First-principles data

With DFT (r2SCAN), we obtain for rhombohedral K2LaAu2Se2 in R-3m, No. 166 an atomic volume of 30.9 Å³/atom.

With DFT (r2SCAN), we obtain for trigonal Ca3Al2Si4 in P-3m1, No. 164 a heat of formation of -0.41 eV per atom.

With DFT (r2SCAN), we obtain for cubic LiTiPdIn in F-43m, No. 216 a low-frequency dielectric constant of 32.4.

With DFT (r2SCAN), we obtain for cubic CaPtH3 in Pm-3m, No. 221 an electrical resistivity due to phonon scattering at 300 K in the direction of highest conductivity, calculated with r²SCAN of 5.52 micro-ohm cm, a resistivity anisotropy ρ_max/ρ_min (r2SCAN) of 1, a Ziman resistivity ρe-ph at T = 77 K (r²SCAN) of 0.32 micro-ohm cm, a phonon-limited TCR at 300 K of 0.69 % per K, a Drude mean free time of electrons at 300 K from the r2SCAN functional of 19.7 fs and an intraband plasma energy at the r2SCAN level of 6.71 eV.

Calculations on tetragonal NaMn2AuP2 in I4mm, No. 107 with hybrid DFT (HSE06) yield an atomic volume of 21.8 Å³/atom.

Calculations on tetragonal LiZnCoF6 in P42nm, No. 102 with r2SCAN+U yield an atomic volume of 10.8 Å³/atom.

Calculations on rhombohedral LuGaF6 in R-3, No. 148 with DFT (r2SCAN) yield an electronic part of the relative permittivity (εel) of 2.11, a frequency of the lowest-lying optic mode at the zone centre of 99 cm-1 and a maximum zone-center phonon frequency with LO-TO splitting of 635 cm-1.

With r2SCAN+rVV10, we obtain for orthorhombic Li3TlHgTe3 in Pmm2, No. 25 a heat of formation of -0.72 eV per atom.

Calculations on delafossite CuAlO2 in R-3m, No. 166 (temperature: 300, grain: 20) with DFT (r2SCAN) yield a Γ_4ph/Γ_total of heat-carrying phonons at 300 K (r2SCAN, BTE) of 9 % and a MFP below which phonons contribute 50% of κ_lat at 300 K (r²SCAN, BTE) of 86.7 nm.

Calculations on SrAlSiH in P3m1 with DFT (r2SCAN) yield a heat of formation of -0.53 eV per atom.

Calculations on CsDy2Cu3S5 in Cmcm with DFT (r2SCAN) yield an atomic volume of 21.1 Å³/atom. In experiments on CsDy2Cu3S5 (Cmcm), the volume is 21.55 Å³/atom (diffraction).

Calculations on monoclinic Lu2WMoN6 in Pc, No. 7 with hybrid DFT (HSE06) yield a theoretical min. direct gap of 2.28 eV and a theoretical band-gap energy (incl. SOC) of 2.12 eV.